* cubic elemental silver (Ag) [Fm-3m, #225]: PBEsol density of states within about 0.4 eV of the Fermi level 0.292 states/eV per atom, Drude plasma energy (mean over directions) 9.188 eV, resistivity times mean free path, ρλ (mean over directions) 8.374 10⁻¹⁶ Ω m² [measured: plasma energy 9 eV]
* ScGa3C3 [P63/mmc], neutral H interstitial, 56-atom cell, from the pure elements: PBE (remark: doubtful) formation energy 0.7 eV
* L10 NiPt [P4/mmm, #123]: r²SCAN net magnetic moment 0.6 μB per atom [measured: Ni0.5Pt0.5 (alloy, Fm-3m): saturation moment per atom 0.22 μB (average moment per atom)]
* orthorhombic molybdenum tetraboride (MoB₄) [Immm, #71], (110) slab, 7.6 Å film: LDA work function 5.3 eV